First-principles data

We ran PBEsol on Ir2BeSi (space group #123) and found that its net magnetization is 0.0 μ_B/atom.
When Ti2Si2SeS (space group P4mm) is calculated with r2SCAN, the formation energy per atom is -1.0 eV per atom.
When the (21-30) surface of TiNbTc (space group P3m1) is calculated with r2SCAN, the E_surf is 2.6 J m-2.
We ran r2SCAN on SrCa3CdO5 (space group #71) and found that its modulus of rigidity (G) is 59 GPa and its elastic modulus (E) is 147 GPa.
When LiTa3O3 (space group Pm-3m) is calculated with r2SCAN, the B0 is 254 GPa.
When KTlInAlTe4 (space group #125) is calculated with r2SCAN+rVV10, the net magnetization is 0.0 μ_B/atom.
When S3O9 (space group R3m) is calculated with r2SCAN, the average volume per atom is 16 Å^3/atom. In experiments on S3O9 (Pna21), the volume is 14.49 Å³/atom (diffraction).
When ZrW2O8 (space group C2) is calculated with G0W0@r2SCAN, the theoretical electronic energy gap Eg in the G0W0 approximation is 3.11 eV. Measurements on ZrW2O8 (P213) find a band gap of 4.0 eV.
We ran r2SCAN+rVV10 on Ca2Sc2O5 (space group P-3m1) and found that its modulus of rigidity (G) is 55 GPa and its elastic modulus (E) is 141 GPa.
We ran r2SCAN on WPd3 (space group #194) and found that its formation energy per atom is 0.1 eV per atom.
We ran r2SCAN on NaCuAl2Si (space group #129) and found that its calculated density is 3.22 g/cm3, its atomization energy per atom is 3.45 eV per atom and its total DOS at the Fermi energy is 0.37 per eV per atom.
When CuSbSe (space group Pnma) is calculated with r2SCAN, the net magnetization is 0.0 μ_B/atom.